compound; space group; theory; result; measured
ε-FeSi; P213; r2SCAN meta-GGA; bulk modulus 197 GPa; bulk modulus 160 GPa (B20, powder, neutron diffraction)
AlB2-type vanadium diboride; P6/mmm; RPBE; net spin moment 0.00 μB/atom; -